{"compound": "ordered Ba₀.₈₇₅Sr₀.₁₂₅O", "space_group": "No. 187", "method": "LDA", "remark": "doubtful: it includes the strain energy of another functional's geometry", "formation energy per atom [eV per atom]": -2.79}
{"compound": "BaGe₂Sn₃", "space_group": "No. 191", "method": "TM", "remark": "doubtful: it includes the strain energy of another functional's geometry", "formation energy per atom [eV per atom]": -0.25}
{"compound": "Al₂Mo₃Nb₂Ta", "space_group": "No. 5", "method": "r2SCAN", "formation energy per atom [eV per atom]": -0.26}
{"compound": "Y₁₀PN", "space_group": "No. 10", "method": "vdW-DF3-opt2", "formation energy per atom [eV per atom]": -0.52}
{"compound": "Ca₂SnO₄ (calcium orthostannate)", "space_group": "No. 55", "method": "r2SCAN+D3(BJ)-ATM", "formation energy per atom [eV per atom]": -2.79}
{"compound": "Al₂Zr₆P", "space_group": "No. 189", "method": "rMS-RPBEl", "formation energy per atom [eV per atom]": -0.63}
{"compound": "CuIr", "space_group": "No. 99", "method": "PBEsol", "formation energy per atom [eV per atom]": 0.14}
{"compound": "CoIrRuNb", "space_group": "No. 47", "method": "r2SCAN", "formation energy per atom [eV per atom]": -0.30}
{"compound": "ordered Cs₁.₅Li₁.₅Sb", "space_group": "No. 166", "method": "WC", "formation energy per atom [eV per atom]": -0.59}
{"compound": "MgRb₂I₃Cl", "space_group": "No. 71", "method": "r2SCAN", "formation energy per atom [eV per atom]": -1.79}
{"compound": "Ru₃TaB", "space_group": "No. 221", "method": "PBEsol", "formation energy per atom [eV per atom]": -0.31}
{"compound": "Pb₃W₄La₂SiC₂", "space_group": "No. 107", "method": "LDA", "remark": "doubtful: it includes the strain energy of another functional's geometry", "formation energy per atom [eV per atom]": 0.06}
{"compound": "Al₂CuZr₂", "space_group": "No. 127", "method": "AM05", "remark": "doubtful: it includes the strain energy of another functional's geometry", "formation energy per atom [eV per atom]": -0.37}
{"compound": "FeMnSe₂", "space_group": "No. 115", "method": "r2SCAN-L", "remark": "doubtful: it includes the strain energy of another functional's geometry", "formation energy per atom [eV per atom]": -0.33}
{"compound": "ordered Si₀.₁Ge₀.₉", "space_group": "No. 160", "method": "PBEsol", "formation energy per atom [eV per atom]": 0.01}
{"compound": "InCu₇", "space_group": "No. 225", "method": "PET-MAD-S 1.6 (machine-learned potential)", "formation energy per atom [eV per atom]": 0.05}
{"compound": "SrGe₂Cl₆", "space_group": "No. 12", "method": "LDA", "remark": "doubtful: it includes the strain energy of another functional's geometry", "formation energy per atom [eV per atom]": -1.50}
{"compound": "NbTaAu₃Ag₃S₈", "space_group": "No. 21", "method": "r2SCAN", "formation energy per atom [eV per atom]": -0.50}
{"compound": "RhTaGe", "space_group": "No. 216", "method": "r2SCAN", "formation energy per atom [eV per atom]": -0.61}
{"compound": "famatinite Cu₃SbS₄", "space_group": "No. 121", "method": "BLYP", "formation energy per atom [eV per atom]": -0.24, "experimental value": "formation enthalpy = -248 kJ/mol (powder, 298 K, EMF)"}
{"compound": "GaTi₃C", "space_group": "No. 221", "method": "r2SCAN", "formation energy per atom [eV per atom]": -0.74}
{"compound": "Cd3HgS2Te2", "space_group": "P3m1", "method": "optB88-vdW", "remark": "doubtful: it includes the strain energy of another functional's geometry", "formation energy per atom [eV per atom]": -0.42}
{"compound": "Al₂InScN₄", "space_group": "No. 10", "method": "LDA", "remark": "doubtful: it includes the strain energy of another functional's geometry", "formation energy per atom [eV per atom]": -1.49}
{"compound": "W₄C₃", "space_group": "No. 160", "method": "HSE06", "remark": "doubtful: it includes the strain energy of another functional's geometry", "formation energy per atom [eV per atom]": 0.17}